Simulation summary

tetragonal CuZn2WAs4 [I-42m] / r²SCAN / computed electronic band gap 0.00 eV
monoclinic In3GaN4 [Pm] / WC / computed electronic band gap 0.00 eV
BaTiAs2 [P63/mmc] / PBEsol+DMFT / computed electronic band gap 0.00 eV
TiPdCu [I4mm], on the lattice of HfPdCu / HISS+SOC / computed electronic band gap 0.00 eV
rhombohedral Sr2Y [R-3m], using the Sr2Ca cell parameters / r²SCAN+SOC / computed electronic band gap 0.00 eV
hexagonal TiPtCu [P-6m2] / HSE / computed electronic band gap 0.00 eV
NaMnCl3 [R-3], +3% biaxial strain in the (11-20) plane / revM11 / computed electronic band gap 10.18 eV
trigonal BiSF [P3m1] / HSE06+D3 (remark: doubtful: it relaxed to a cell whose proportions differ from the given one's by over 8%) / computed electronic band gap 2.27 eV
half-Heusler lanthanum platinum bismuthide [F-43m] / revM06 / computed electronic band gap 0.82 eV
monoclinic K2Na2ZrSe4 [C2/m] / GGA-PBEsol / computed electronic band gap 0.92 eV
Ba2GeSe4 [Ama2], -2.4% biaxial strain in the (001) plane / WC / computed electronic band gap 1.71 eV
orthorhombic GaAl2N3 [Imm2] / HSE / computed electronic band gap 4.51 eV; vs measured: GaAl2N3 (alloy, P63mc): band gap = 4.87 eV (film, optical transmittance and reflectance)
monoclinic Be2CdSe3 [Cc] / rSCAN / computed electronic band gap 2.87 eV
MgMoN2 [P63/mmc], -1% uniaxial strain along [0001] / DD-r²SCANH / computed electronic band gap 1.14 eV
cubic Y6SnSiC2 [Fm-3m] / HSE / computed electronic band gap 0.00 eV
trigonal PbSi6C [P3m1] / DFT-LDA / computed electronic band gap 0.00 eV